monoclinic Ca₂SbO₆H₃ (Cm, No. 8) was studied in r2SCAN, of the electrons alone, at long wavelengths, where its refr. index equals 1.719 and its birefringence magnitude equals 0.026.

HgNbO3 (P-1) was studied in r2SCAN+D4, where its magnetic moment per atom equals 0.00 Bohr magnetons per atom.

Within r2SCAN meta-GGA, cubic CuSe₂ (Pa-3, No. 205) is found to have a volume per atom of 19.2 A^3/atom. In experiments on CuSe2 (Pnnm), the volume is 19.43 Å³/atom (diffraction).

Within HSE06 hybrid DFT, rhombohedral PbGeSe₂ (R3m, No. 160) is found to have a theoretical band-gap energy of 0.67 eV.

tetragonal In₅CoLa (P4/mmm, No. 123) was studied in anisotropic Eliashberg theory in PBEsol, where its superconducting critical temperature Tc (anisotropic Migdal–Eliashberg) equals 0.0 K.

Hf2TiN2Cl2 (R3m) was studied in r2SCAN+rVV10, where its volume per atom equals 14.6 A^3/atom.

orthorhombic LiNH₃I (Cmc2₁, No. 36) was studied in HSE06 with spin-orbit coupling, where its HSE06 spin-splitting energy ΔE at the CBM equals 0.000 meV, its bandgap calculated using HSE06 with SOC equals 4.91 eV, its HSE06 VB-edge uniaxial spin fraction equals 100 %, its HSE06 spin-splitting energy ΔE at the VBM equals 2 meV, its CBM Rashba splitting coefficient calculated with HSE06 equals 0.01 eV Å and its Rashba parameter at the valence band maximum (HSE06) equals 0.11 eV Å.

Within r2SCAN+rVV10, for the best-conducting or the mean polarisation, hexagonal TaCsTe₃ (P6₃/mmc, No. 194) is found to have a lowest plasmon energy for the electric field along the most conductive direction or averaged over directions of 11.99 eV.

Within DFT (PBEsol), tetragonal LiBF₄ (I4₁/amd, No. 141) (compare: structure) is found to have a V_PBEsol of 9.89 A^3/atom and a PBEsol formation enthalpy ΔHf at 0 K of -2.944 eV atom⁻¹. In experiments on LiBF4 (P3121), the volume is 12.67 Å³/atom (200 K, diffraction). In experiments on LiBF4 (orthorhombic), the formation enthalpy is -1876 kJ/mol (298.15 K).

hexagonal GaAu₂Mg (P6₃/mmc, No. 194) was studied in r2SCAN meta-GGA, where its E_f equals -0.44 eV atom⁻¹.

Within HSE06 hybrid DFT, monoclinic HfAuTlTe₃ (P2₁/m, No. 11) is found to have a theoretical band-gap energy of 0.83 eV.

rhombohedral Mg₂TeI₂ (R-3m, No. 166) was studied in derived from HSE06+D3 and from r2SCAN's bands fitted to HSE06's (with spin-orbit coupling), where its theoretical E_gap with SO coupling equals 2.04 eV.